DFT results

We ran LDA (VWN) on iron(II) chloride (Fm-3m) (remark: not the ground state) and found that its magnetic moment per atom is 1.33 μ_B/atom. Experimentally, FeCl2 (R-3m) has a saturation moment per atom of 1.467 μB (single crystal, in a saturating field, 4.2 K, saturation magnetisation above the metamagnetic transition).
We ran DFT (PBE) on 2H-silicon carbide and found that its calculated smallest valence-to-conduction band gap at the same k-point is 4.006 eV. In the lab, SiC (3C, F-43m) shows a smallest direct gap of 6.0 eV (298 K).
We ran DFT (PBE) on Al11Mn4 (P-1) ((100) plane strained biaxially by +1.2%) and found that its magnetic moment per atom is 0.07 μ_B/atom.
When wurtzite cadmium telluride (optimized starting from the Cmc2_1 phase) is calculated with WC, the energy difference ΔE with respect to the wurtzite phase is 0.00 meV/atom.